Simulation summary

Q: What does r2SCAN meta-GGA give for Nb4C2SiSn in P-6m2 (on the lattice of Hf4C2SiSn)?
A: The 300 K lattice-scattering resistivity in the basal plane is 32.32 μΩ·cm, the phonon resistivity ρ$_{ph}$ parallel to c at room temperature is 120.0 μΩ·cm, the electron-phonon coupling strength λ is 0.799 and the electron mean free path (EMFP) at room temperature is 3.612 nm.

Q: What does r2SCAN meta-GGA give for PdAg3 in P63/mmc?
A: The 300 K lattice-scattering resistivity in the basal plane is 2.111 μΩ·cm, the phonon resistivity ρ$_{ph}$ parallel to c at room temperature is 1.896 μΩ·cm, the electron-phonon coupling strength λ is 0.098 and the electron mean free path (EMFP) at room temperature is 53.38 nm.

Q: What does r2SCAN meta-GGA give for tetragonal Pt-Cd-Ga compound Pt$_{2}$CdGa in P4/mmm?
A: The 300 K lattice-scattering resistivity in the basal plane is 7.378 μΩ·cm, the phonon resistivity ρ$_{ph}$ parallel to c at room temperature is 5.818 μΩ·cm, the electron-phonon coupling strength λ is 0.279 and the electron mean free path (EMFP) at room temperature is 22.90 nm.

Q: What does GGA-PBEsol give for Ru5Al in P-6m2?
A: The 300 K lattice-scattering resistivity in the basal plane is 9.174 μΩ·cm, the phonon resistivity ρ$_{ph}$ parallel to c at room temperature is 34.76 μΩ·cm, the electron-phonon coupling strength λ is 0.354 and the electron mean free path (EMFP) at room temperature is 7.139 nm.

Q: What does r2SCAN meta-GGA give for BaCu2P4 in I4/mmm?
A: The 300 K lattice-scattering resistivity in the basal plane is 71.22 μΩ·cm, the phonon resistivity ρ$_{ph}$ parallel to c at room temperature is 97.68 μΩ·cm, the electron-phonon coupling strength λ is 0.596 and the electron mean free path (EMFP) at room temperature is 8.610 nm.

Task: estimate the r2SCAN meta-GGA result for tetragonal Mo-Ir-Ni compound Mo$_{2}$IrNi in P4/mmm.
Answer: 300 K lattice-scattering resistivity in the basal plane 11.90 μΩ·cm, phonon resistivity ρ$_{ph}$ parallel to c at room temperature 18.04 μΩ·cm, electron-phonon coupling strength λ 0.452 and electron mean free path (EMFP) at room temperature 8.604 nm

Task: estimate the r2SCAN meta-GGA result for TaCuGeSi in P4/nmm.
Answer: 300 K lattice-scattering resistivity in the basal plane 44.66 μΩ·cm, phonon resistivity ρ$_{ph}$ parallel to c at room temperature 98.56 μΩ·cm, electron-phonon coupling strength λ 0.250 and electron mean free path (EMFP) at room temperature 8.341 nm

Task: estimate the r2SCAN meta-GGA result for hexagonal TiVInC (titanium vanadium indium carbide) in P$\bar{6}$m2.
Answer: 300 K lattice-scattering resistivity in the basal plane 37.35 μΩ·cm, phonon resistivity ρ$_{ph}$ parallel to c at room temperature 84.36 μΩ·cm, electron-phonon coupling strength λ 0.322 and electron mean free path (EMFP) at room temperature 6.317 nm

Task: estimate the GGA-PBEsol result for hexagonal W$_{4}$GaGeC$_{2}$ in P$\bar{6}$m2 (cell parameters taken from V$_{4}$GaGeC$_{2}$).
Answer: 300 K lattice-scattering resistivity in the basal plane 19.88 μΩ·cm, phonon resistivity ρ$_{ph}$ parallel to c at room temperature 61.99 μΩ·cm, electron-phonon coupling strength λ 0.860 and electron mean free path (EMFP) at room temperature 3.804 nm

Task: estimate the GGA-PBEsol result for ZrCuGa in P-6m2.
Answer: 300 K lattice-scattering resistivity in the basal plane 25.49 μΩ·cm, phonon resistivity ρ$_{ph}$ parallel to c at room temperature 57.62 μΩ·cm, electron-phonon coupling strength λ 0.206 and electron mean free path (EMFP) at room temperature 11.71 nm

Task: estimate the GGA-PBEsol result for trigonal Ti$_{3}$VC$_{2}$As$_{2}$ in P3m1 (cell parameters taken from Ti$_{3}$VC$_{2}$Sb$_{2}$).
Answer: 300 K lattice-scattering resistivity in the basal plane 31.69 μΩ·cm, phonon resistivity ρ$_{ph}$ parallel to c at room temperature 69.03 μΩ·cm, electron-phonon coupling strength λ 0.463 and electron mean free path (EMFP) at room temperature 4.524 nm

Task: estimate the GGA-PBEsol result for rock-salt ZrN (under uniaxial strain of -1.5% in the [111] direction).
Answer: 300 K lattice-scattering resistivity in the basal plane 11.11 μΩ·cm, phonon resistivity ρ$_{ph}$ parallel to c at room temperature 10.97 μΩ·cm, electron-phonon coupling strength λ 0.677 and electron mean free path (EMFP) at room temperature 6.231 nm
Experimentally, unstrained ZrN (Fm-3m) has an electron–phonon coupling constant of 0.6266 (by McMillan's formula). Experimentally, unstrained ZrN (NaCl type, Fm-3m) has a resistivity of 13.6 μΩ cm (298 K). Experimentally, unstrained ZrN (rock-salt, Fm-3m) has a resistivity of 13.6 μΩ cm (bulk, approximate).

Task: estimate the r2SCAN meta-GGA result for BaAgAl2 in R-3m.
Answer: 300 K lattice-scattering resistivity in the basal plane 27.72 μΩ·cm, phonon resistivity ρ$_{ph}$ parallel to c at room temperature 72.55 μΩ·cm, electron-phonon coupling strength λ 0.686 and electron mean free path (EMFP) at room temperature 5.574 nm

Q: What does GGA-PBEsol give for tetragonal Ti-Au-In compound Ti$_{4}$AuIn$_{3}$ in P4/mmm (cell parameters taken from Zr$_{4}$AuIn$_{3}$)?
A: The 300 K lattice-scattering resistivity in the basal plane is 38.38 μΩ·cm, the phonon resistivity ρ$_{ph}$ parallel to c at room temperature is 88.55 μΩ·cm and the electron mean free path (EMFP) at room temperature is 3.639 nm.

Task: estimate the r2SCAN meta-GGA result for hexagonal Ti$_{6}$AlSiC$_{4}$ in P$\bar{6}$m2.
Answer: 300 K lattice-scattering resistivity in the basal plane 20.65 μΩ·cm, phonon resistivity ρ$_{ph}$ parallel to c at room temperature 69.53 μΩ·cm, electron-phonon coupling strength λ 0.311 and electron mean free path (EMFP) at room temperature 8.314 nm

Q: What does r2SCAN meta-GGA give for rhombohedral Ca-La-Al compound Ca$_{2}$LaAl$_{9}$ in R$\bar{3}$m?
A: The 300 K lattice-scattering resistivity in the basal plane is 30.91 μΩ·cm, the phonon resistivity ρ$_{ph}$ parallel to c at room temperature is 38.26 μΩ·cm, the electron-phonon coupling strength λ is 0.507 and the electron mean free path (EMFP) at room temperature is 6.185 nm.

Q: What does r2SCAN meta-GGA give for tetragonal CaMgSi$_{2}$Al in I$\bar{4}$m2?
A: The 300 K lattice-scattering resistivity in the basal plane is 41.45 μΩ·cm, the phonon resistivity ρ$_{ph}$ parallel to c at room temperature is 16.85 μΩ·cm, the electron-phonon coupling strength λ is 0.597 and the electron mean free path (EMFP) at room temperature is 5.951 nm.

Task: estimate the GGA-PBEsol result for hexagonal BaPtSb (barium platinum antimonide) in P$\bar{6}$m2.
Answer: 300 K lattice-scattering resistivity in the basal plane 38.56 μΩ·cm, phonon resistivity ρ$_{ph}$ parallel to c at room temperature 386.9 μΩ·cm, electron-phonon coupling strength λ 0.866 and electron mean free path (EMFP) at room temperature 3.364 nm

Q: What does r2SCAN meta-GGA give for hexagonal VP (vanadium phosphide) in P$\bar{6}$m2?
A: The 300 K lattice-scattering resistivity in the basal plane is 33.45 μΩ·cm, the phonon resistivity ρ$_{ph}$ parallel to c at room temperature is 16.97 μΩ·cm, the electron-phonon coupling strength λ is 0.124 and the electron mean free path (EMFP) at room temperature is 13.39 nm.

Task: estimate the r2SCAN meta-GGA result for Ca2Pd3Ga in R-3m.
Answer: 300 K lattice-scattering resistivity in the basal plane 20.56 μΩ·cm, phonon resistivity ρ$_{ph}$ parallel to c at room temperature 10.18 μΩ·cm, electron-phonon coupling strength λ 0.292 and electron mean free path (EMFP) at room temperature 10.98 nm

Task: estimate the r2SCAN meta-GGA result for ZnIn2 in I4/mcm (on the lattice of AgIn2).
Answer: 300 K lattice-scattering resistivity in the basal plane 14.28 μΩ·cm, phonon resistivity ρ$_{ph}$ parallel to c at room temperature 15.15 μΩ·cm, electron-phonon coupling strength λ 1.006 and electron mean free path (EMFP) at room temperature 6.388 nm

Task: estimate the GGA-PBEsol result for Pt2CuAl in P4/mmm.
Answer: 300 K lattice-scattering resistivity in the basal plane 12.37 μΩ·cm, phonon resistivity ρ$_{ph}$ parallel to c at room temperature 9.761 μΩ·cm, electron-phonon coupling strength λ 0.161 and electron mean free path (EMFP) at room temperature 19.60 nm

Q: What does r2SCAN meta-GGA give for tetragonal Nb-Ir-Al compound NbIr$_{5}$Al$_{4}$ in P4/mmm?
A: The 300 K lattice-scattering resistivity in the basal plane is 4.645 μΩ·cm, the phonon resistivity ρ$_{ph}$ parallel to c at room temperature is 5.566 μΩ·cm, the electron-phonon coupling strength λ is 0.324 and the electron mean free path (EMFP) at room temperature is 48.16 nm.

Q: What does r2SCAN meta-GGA give for tetragonal CaTaGe (calcium tantalum germanide) in P4/nmm?
A: The 300 K lattice-scattering resistivity in the basal plane is 28.96 μΩ·cm, the phonon resistivity ρ$_{ph}$ parallel to c at room temperature is 233.0 μΩ·cm, the electron-phonon coupling strength λ is 0.415 and the electron mean free path (EMFP) at room temperature is 5.562 nm.

Task: estimate the r2SCAN meta-GGA result for L11 PtPd in R$\bar{3}$m.
Answer: 300 K lattice-scattering resistivity in the basal plane 9.437 μΩ·cm, phonon resistivity ρ$_{ph}$ parallel to c at room temperature 10.32 μΩ·cm, electron-phonon coupling strength λ 0.452 and electron mean free path (EMFP) at room temperature 6.580 nm

Task: estimate the GGA-PBEsol result for MgLaPd2Ge2 in P-3m1 (remark: doubtful).
Answer: 300 K lattice-scattering resistivity in the basal plane 62.41 μΩ·cm, phonon resistivity ρ$_{ph}$ parallel to c at room temperature 104.8 μΩ·cm, electron-phonon coupling strength λ 1.901 and electron mean free path (EMFP) at room temperature 2.322 nm

Task: estimate the r2SCAN meta-GGA result for trigonal Ca-Mg-Zn-Al compound CaMgZn$_{2}$Al$_{2}$ in P$\bar{3}$m1.
Answer: 300 K lattice-scattering resistivity in the basal plane 14.95 μΩ·cm, phonon resistivity ρ$_{ph}$ parallel to c at room temperature 22.59 μΩ·cm, electron-phonon coupling strength λ 0.417 and electron mean free path (EMFP) at room temperature 10.32 nm

Task: estimate the r2SCAN meta-GGA result for tetragonal YCu$_{2}$Ge$_{2}$ (yttrium copper germanide) in I4/mmm.
Answer: 300 K lattice-scattering resistivity in the basal plane 13.52 μΩ·cm, phonon resistivity ρ$_{ph}$ parallel to c at room temperature 15.45 μΩ·cm, electron-phonon coupling strength λ 0.282 and electron mean free path (EMFP) at room temperature 13.85 nm

Task: estimate the r2SCAN meta-GGA result for MgSc2Zn in P4mm.
Answer: 300 K lattice-scattering resistivity in the basal plane 35.57 μΩ·cm, phonon resistivity ρ$_{ph}$ parallel to c at room temperature 75.94 μΩ·cm, electron-phonon coupling strength λ 0.510 and electron mean free path (EMFP) at room temperature 3.480 nm

Q: What does r2SCAN meta-GGA give for tetragonal Sr-Au-Ga compound SrAuGa$_{3}$ in I4mm (cell parameters taken from SrNiGa$_{3}$)?
A: The 300 K lattice-scattering resistivity in the basal plane is 13.05 μΩ·cm, the phonon resistivity ρ$_{ph}$ parallel to c at room temperature is 17.11 μΩ·cm, the electron-phonon coupling strength λ is 0.450 and the electron mean free path (EMFP) at room temperature is 9.708 nm.

Task: estimate the r2SCAN meta-GGA result for trigonal BaScCu$_{2}$Si$_{2}$ (barium scandium copper silicide) in P$\bar{3}$m1.
Answer: 300 K lattice-scattering resistivity in the basal plane 23.37 μΩ·cm, phonon resistivity ρ$_{ph}$ parallel to c at room temperature 66.15 μΩ·cm, electron-phonon coupling strength λ 0.302 and electron mean free path (EMFP) at room temperature 10.69 nm

Q: What does r2SCAN meta-GGA give for tetragonal ZrTaC$_{2}$ (zirconium tantalum carbide) in P4mm?
A: The 300 K lattice-scattering resistivity in the basal plane is 35.87 μΩ·cm, the phonon resistivity ρ$_{ph}$ parallel to c at room temperature is 20.75 μΩ·cm, the electron-phonon coupling strength λ is 0.837 and the electron mean free path (EMFP) at room temperature is 4.601 nm.